Simulation summary

Q: What does LDA give for PdSi2 (Fm-3m)?
A: The average DOS within approximately ±0.2 eV of the Fermi level is 0.313 states/eV per atom and the average electron speed at the Fermi level is 7.659 10⁵ m/s.

Task: estimate the r2SCAN+SOC result for LaPdGa (Imm2).
Answer: formation energy -0.89 eV per atom

Q: What does r²SCAN give for Y2NiZn (P4/mmm)?
A: The ρ is 6.024 g/cm^3, the average nearest-neighbor distance is 2.973 Å, the a is 3.454 Å, the unit-cell parameter c is 6.975 Å and the ⟨dNN⟩ (Ni site, 8-fold coordination) is 2.945 Å.

Q: What does HSE06 give for elpasolite Rb2KGaF6?
A: The calculated bandgap is 8.27 eV.

Task: estimate the PBEsol+SOC result for CsAcF4 (P4/mmm).
Answer: CBM effective mass 0.51 m0

Q: What does PBEsol give for Li2Na2ZrS3Se (P1) (remark: doubtful: it relaxed to a cell whose proportions differ from the given one's by over 8%)?
A: The aggregate shear-wave velocity VS is 1.720 km/s and the Debye temperature from elastic constants is 193.1 K.

Task: estimate the HSE06 result for MgZnSn (P63mc).
Answer: calculated bandgap 0.00 eV

Task: estimate the r²SCAN result for CaSrSTe (R3m).
Answer: ρ 3.992 g/cm^3, average nearest-neighbor distance 3.031 Å, a 4.375 Å, unit-cell parameter c 21.63 Å and ⟨dNN⟩ (Ca site, 6-fold coordination) 3.055 Å

Task: estimate the r²SCAN result for RbNaZnS2 (C2/c).
Answer: shortest center-to-vertex distance in the Na coordination polyhedron 2.717 Å and longest Na bond length in the first coordination shell 2.718 Å

Q: What does r²SCAN give for CsGeSe3 (P-1)?
A: The volume is 34.5 A^3/atom.
Experimentally, CsGeSe3 (Pna21) has a volume of 34.02 Å³/atom (293 K, diffraction).

Q: What does HSE06 give for SrThBr6 (R-3) (-2% (0001) biaxial strain)?
A: The calculated Eg (direct) is 5.559 eV.

Q: What does SevenNet-l3i5 (machine-learned potential) give for Nb8In (Fmmm)?
A: The lowest q = 0 optical phonon frequency ν_opt (minus sign if imaginary) is 61.36 cm^-1.

Q: What does HSE06 give for RuPdNi2Si2 (P4mm)?
A: The average DOS within approximately ±0.2 eV of the Fermi level is 0.205 states/eV per atom, the shear modulus (VRH average) is 71.38 GPa, the Young's modulus (Voigt–Reuss–Hill average) is 194.3 GPa, the C11 is 264.6 GPa, the C12 is 228.8 GPa and the C13 is 187.1 GPa.

Task: estimate the HSE06 result for Nb2PbC (P63/mmc).
Answer: bulk elastic modulus 165 GPa

Task: estimate the MACE-MPA-0 (machine-learned potential) result for CrAg8 (I4/mmm).
Answer: shear modulus (VRH average) 29.16 GPa, Young's modulus (Voigt–Reuss–Hill average) 78.70 GPa, C11 135.7 GPa, C12 49.68 GPa, C13 76.85 GPa and C33 107.1 GPa

Q: What does LDA give for BP (P-6m2) (-2% [1-100] uniaxial strain)?
A: The calculated bandgap is 0.48 eV.
In experiments on unstrained BP (adamantine, F-43m), the band gap is 2.0 eV (300 K).